DFT results

Formula; Space group; System; Method; Result; lab value
orthorhombic PtSi(0 1 1) slab; -; -; LDA; surface formation energy 1.44 J/m²; -
Ti4BN2; Cmcm; -; r2SCAN; "elongation ratio of the Wulff shape 1.09; equilibrium crystal shape (ECS) flatness 1.047; area fraction of the dominant facet family in the Wulff shape 51 %; area-averaged γ of the equilibrium crystal shape (ECS) 2.31 J/m²; formation energy E_f of 5 nm NPs -1.223 eV per atom; sphericity Ψ of the equilibrium particle shape 0.89"; -
W12Sc7FeO48; P1; -; HSE06; computed E_gap 4.37 eV; -
Sn3Ti12GeO32(1 0 -1) slab; C2; -; r2SCAN; surface formation energy 1.62 J/m²; -
dehydroxylated pyrophyllite (Al2Si4O11); P-1; Na at an interstitial site; r²SCAN+rVV10, against HSE06's band edges; "defect donor level below the conduction band edge 1.03 eV; deepest defect transition level, from the nearer of the VBM and CBM 1.03 eV"; -
Bi2Sr4Te; I-42d; -; HSE06; computed smallest direct band-gap energy Eg,dir 1.52 eV; -
SnAlAgS4; I-4; neutral missing S atom; r2SCAN; change in total supercell magnetisation on introducing a vacancy 0.00 μ_B; -
Heusler MgNi2In; Fm-3m; -; PBEsol; magnetization M 0.00 μB per atom; -
Al3AuMg3Ge2; P-62m; -; r2SCAN; magnetization M 0.00 μB per atom; -
TiTaC2; R-3m; -; r2SCAN; magnetization M 0.00 μB per atom; -
In7Rb; R-3m; -; r2SCAN; magnetization M 0.00 μB per atom; -
perovskite MnGdO3; -; -; r2SCAN; computed E_gap 0.17 eV; optical gap = 1.2 eV (roughly, taken as an indirect gap, at an unstated temperature, from a Tauc plot of absorption, on a sol-gel sample)
sulvanite-type NbCu3Te4; -; -; HSE06; heat of formation -0.43 eV per atom; -
Mg8HfPd40Sb7; I4/mmm; -; r2SCAN; incompressibility 140 GPa; -
AuPd6Zr; P4/mmm; -; r2SCAN; "calculated density 12.16 g/cm3; energy relative to competing phases 6 meV atom⁻¹; total DOS at the Fermi energy 0.73 per eV per atom"; -
ordered Sn0.9375Si0.0625H4(1 0 0) slab; P1; -; r²SCAN+rVV10; surface formation energy 0.10 J/m²; -